MACE-MPA-0 (machine-learned potential) run on monoclinic BrNaO2 in C2/c, no. 15 finished: arithmetic mean of the Voigt and Reuss shear moduli = 14.55 GPa, polycrystalline Young's modulus (Hill) = 36.67 GPa, isotropic Poisson ratio (VRH) = 0.260, polycrystalline longitudinal sound velocity = 3.670 km s⁻¹, isotropic aggregate VS = 2.089 km s⁻¹, Debye temperature derived from elastic moduli = 269.9 K
DFT (r2SCAN) run on rhombohedral IrNi3Y2 in R-3m, no. 166 finished: cell volume per atom = 15.8 Å³ per atom
r²SCAN+rVV10 run on Hf4Te3SeH4I4 in R3m finished: lattice parameter a = 7.445 angstrom, c = 22.25 angstrom, calculated density = 7.870 g/cm^3, nearest-neighbor distance averaged over all atoms = 2.512 angstrom
DFT (PBEsol) run on rhombohedral CoMn3Si2V2 in R3m, no. 160 (remark: doubtful: the average over energy may be far from the value at the Fermi level itself, and can even change the other way) finished: DOS near EF (about ±0.2 eV) = 0.374 states/eV per atom
DFT (r2SCAN) run on tetragonal Co2LaZn2 in I4/mmm, no. 139, using the LaPt2Zn2 cell parameters finished: magnetic moment = 0.54 μB/atom
DFT (r2SCAN) run on rhombohedral CaO3Sb in R-3, no. 148 finished: formation energy per atom = -2.24 eV per atom
DFT (PBEsol) run on tetragonal MgWO4 (magnesium tungsten oxide) in I41/a, no. 88 finished: cell volume per atom = 10.8 Å³ per atom; vs experiment: MgWO4 (P2/c): volume = 10.98 Å³/atom (diffraction)
hybrid DFT (HSE06) run on TiRuAs in P-62m (remark: doubtful: it includes the strain energy of another functional's geometry) finished: formation energy per atom = -0.91 eV per atom